Calculated properties

Crystal	Symmetry	System	Theory	Remark	net magnetization [Bohr magnetons per atom]	measured
FeNiGe2	#26	(001) in-plane biaxial strain of -2.25%, no out-of-plane cell relaxation	PBEsol	-	0.25	-
CoPtNi2	#12	-	PBE	-	0.87	-
GdRuCo3B	#191	-	PBE+U	-	0.94	-
CoNi6Cu	#123	ε_[001] = +1.6%, uniaxial	r2SCAN	-	0.71	-
Sr3Os2MnO9	#63	-	PBE+U	-	0.00	-
Co2Ag3Cu	P2/m	at 3 GPa	PBE	-	0.55	-
CoVCrO4	Imma	-	r2SCAN	-	0.29	-
NiRu	#123	cell parameters taken from NiFe	WC	-	0.00	-
C14 HfFe2	-	pressurized to 15 GPa	LDA (VWN)	-	0.44	HfFe2 (MgCu2 type, Fd-3m) at ambient pressure: saturation moment per atom = 0.973 μB
TiBr3	-	sheet	PBE	-	0.25	-
Fe2V3NiO8	#8	-	PBE+U	-	0.07	-
KFeCr2O8	#12	-2% (001) biaxial strain	PBE	-	0.42	-
CaMnO2	C2/m	-	PBE	-	0.00	-
CoPdCu	#164	+1.5% (0001) biaxial strain	PBEsol	-	0.67	-
LiYFeF6	#9	-	PBE+U	-	0.44	-
Sr2ZrRuO6	#12	ε_[001] = -1.6%, uniaxial	WC	-	0.20	-
Sr2HfRuO6	#87	-	r2SCAN	-	0.20	-
MnTe	#194	-	HSE06	-	0.00	-
NaCrV2O7	P2/c	-	PBE+U	-	0.27	-
Cs2K4Mn2O5	#136	-	PBE+U	-	0.00	-
K4CuFeF8	P4/mmm	-	r2SCAN	-	0.36	-
MnZn2Te3	#8	-	PBE	-	0.00	-
half-Heusler PdMnSb	-	-	r2SCAN	-	1.41	saturation moment per atom = 1.32 μB (C1b)
La4MnFe3Si4	#115	-	PBEsol	-	0.13	-
SnReTe4	#187	pressurized to 3 GPa	HSEsol	-	0.11	-
Li2Ag4CoO4	P42/nmc	-	r2SCAN	-	0.29	-
VS2	-	sheet, +3% uniaxial strain in its plane, at right angles to a shortest lattice vector	RPBE	-	0.32	-
VCr4P3	#140	-	PBE	-	0.39	-
V3Co20B6	Fm-3m	-	PBE	-	0.44	-
calcite-type NiCO3	-	AFM, alternating (10-10) planes	WC	-	0.00	-
AgCrSe2	R-3m	on the lattice of NaCrSe2	r2SCAN	-	0.75	unstrained AgCrSe2 (hexagonal delafossite-type, polar R3m): saturation moment per atom = 0.7 μB (single crystal, in a saturating field, pulsed-field magnetization)
CaMnBiBr	#25	-	r2SCAN	not the ground state	1.25	-